compound & space group & case & functional & remark & result & experimental value \\
\hline
cubic MnFePtGa & F-43m & in the MnFeNiGa lattice & PBEsol+SOC & - & calculated band gap E_g 0.0 eV & - \\
tetragonal Ag₂Cu₂TiTe₄ & I-42m & -1.5% biaxial strain parallel to (001) & PET-MAD-S 1.6 (machine-learned potential) & - & energy relative to the unstrained structure 2.246 meV atom⁻¹; avg. in-plane stress (+ = tension) -0.911 GPa & - \\
LiNbO3-type magnesium titanate & R3c & - & PET-OMAD-S (machine-learned potential) & - & cell volume per atom 10 Å3/atom & MgTiO3 (R-3): volume 10.26 Å³/atom (diffraction) \\
tetragonal Mg₂HgBe₂S₅ & I-4m2 & pressurized to 1.5 GPa & HSEsol & - & calculated band gap E_g 3.1 eV & - \\
orthorhombic Be₂SbN₃ & Cmc2₁ & pressurized to 10 GPa & DFT (LDA) & - & mean clamped-ion dielectric constant 6.196; orientationally averaged refractive index in the long-wavelength limit 2.489 & - \\
tetragonal InBN₂ & P-4m2 & - & mBEEF & - & cell volume per atom 10 Å3/atom & - \\
rhombohedral In₃Al₂NAs₄ & R3m & - & DFT-PBEsol & - & cell volume per atom 23 Å3/atom & - \\
monoclinic Ti₂TaGe₃ & P2/m & - & DFT-HSE06 & - & DOS within ~0.2 eV of E_F 0.573 states/eV per atom & - \\
hexagonal PtAg & P-6m2 & - & MS2 & - & DOS within ~0.2 eV of E_F 0.395 states/eV per atom; Fermi velocity averaged over the Fermi surface 8.776 10⁵ m/s & - \\
orthorhombic Ti₃Nb & Amm2 & - & DFT-r2SCAN & - & lattice parameter along the a axis 9.221 Å; b-axis length 3.132 Å; cell length c 4.827 Å; ρ 5.635 g/cm3; mean distance to the closest neighbouring atom 2.813 Å & - \\
rhombohedral Al₄BP₄Sb & R3m & pressurized to 3 GPa & DFT-r2SCAN & - & lattice parameter along the a axis 3.794 Å; cell length c 47.41 Å; ρ 3.072 g/cm3; mean distance to the closest neighbouring atom 2.309 Å; ⟨d_NN⟩ (Al site, 4-fold coordination) 2.367 Å & - \\
trigonal MgZrTeO₆ & P312 & - & DFT-r2SCAN & without LO-TO splitting & highest phonon wavenumber at q = 0 (without LO–TO splitting) 674 cm-1 & - \\